When Li2PbNAs (P4/mmm) is calculated with optB88-vdW (remark: without LO-TO splitting), the maximum zone-center phonon frequency (no LO-TO splitting) is 528 cm⁻¹.

We ran EAM (force field) on TaW2Co2 (I4/mmm) (remark: without LO-TO splitting) and found that its maximum zone-center phonon frequency (no LO-TO splitting) is 224 cm⁻¹.

When ZnHfO$_{3}$ (R3c) is calculated with MACE-MPA-0 (machine-learned potential) (remark: doubtful; without LO-TO splitting), the maximum zone-center phonon frequency (no LO-TO splitting) is 723 cm⁻¹.

When BST50 (BaSrTi$_{2}$O$_{6}$) (P4/mmm) (uniaxial strain ε = +0.75% along [001]) is calculated with GGA-PBE (remark: without LO-TO splitting), the maximum zone-center phonon frequency (no LO-TO splitting) is 665 cm⁻¹.

We ran RPBE on RbPb2PBr2 (P-6m2) (-1% biaxial strain in the (0001) plane) (remark: without LO-TO splitting) and found that its maximum zone-center phonon frequency (no LO-TO splitting) is 205 cm⁻¹.

We ran PBE+D3(BJ) on ordered Sn$_{0.5}$Ge$_{0.5}$O$_{2}$ (Cmmm) ((001) in-plane biaxial strain of +3%, no out-of-plane cell relaxation) (remark: without LO-TO splitting) and found that its maximum zone-center phonon frequency (no LO-TO splitting) is 703 cm⁻¹.

We ran MACE-MPA-0 (machine-learned potential) on a sheet of BiSbSe2Te (remark: without LO-TO splitting) and found that its maximum zone-center phonon frequency (no LO-TO splitting) is 195 cm⁻¹.

We ran SevenNet-l3i5 (machine-learned potential) on Tl3BiF6 (Fm-3m) (remark: without LO-TO splitting) and found that its maximum zone-center phonon frequency (no LO-TO splitting) is 409 cm⁻¹.

We ran PET-OMAD-S (machine-learned potential) on Ga$_{6}$N$_{5}$P (P3m1) (remark: without LO-TO splitting) and found that its maximum zone-center phonon frequency (no LO-TO splitting) is 676 cm⁻¹.

When anatase hafnia (+1% biaxial strain parallel to (001)) is calculated with GGA-PBEsol (remark: without LO-TO splitting), the maximum zone-center phonon frequency (no LO-TO splitting) is 631 cm⁻¹. In the lab, unstrained HfO2 (P21/c) shows a highest zone-centre phonon of 773 cm⁻¹ (Raman scattering).

When ordered Mg$_{0.2}$Zn$_{0.8}$O (I$\bar{4}$m2) is calculated with SevenNet-0 (machine-learned potential) (remark: without LO-TO splitting), the maximum zone-center phonon frequency (no LO-TO splitting) is 590 cm⁻¹.

When rock-salt ScN (Fm-3m) is calculated with PET-MAD-S 1.6 (machine-learned potential) (remark: without LO-TO splitting), the maximum zone-center phonon frequency (no LO-TO splitting) is 365 cm⁻¹. In the lab, ScN (Fm-3m) shows a highest zone-centre phonon of 340.7 cm⁻¹ (film, spectroscopic ellipsometry).

When AlCu (P4/mmm) (+0.75% biaxial strain parallel to (001)) is calculated with MACE-MPA-0 (machine-learned potential) (remark: without LO-TO splitting), the maximum zone-center phonon frequency (no LO-TO splitting) is 241 cm⁻¹.

We ran GFN1-xTB (tight binding) on 4H-silicon carbide (remark: without LO-TO splitting) and found that its maximum zone-center phonon frequency (no LO-TO splitting) is 759 cm⁻¹. Measurements on SiC (3-layer polytype, F-43m) find a highest zone-centre phonon of 795 cm⁻¹ (Raman).

We ran MACE-MPA-0 (machine-learned potential) on MgCo$_{2}$O$_{3}$ (P3m1) (remark: without LO-TO splitting) and found that its maximum zone-center phonon frequency (no LO-TO splitting) is 529 cm⁻¹.

We ran optB88-vdW on 1T-PtSe2 (P-3m1) (-2% biaxial strain in the (0001) plane) (remark: doubtful: it relaxed to a cell whose proportions differ from the given one's by over 8%; without LO-TO splitting) and found that its maximum zone-center phonon frequency (no LO-TO splitting) is 221 cm⁻¹.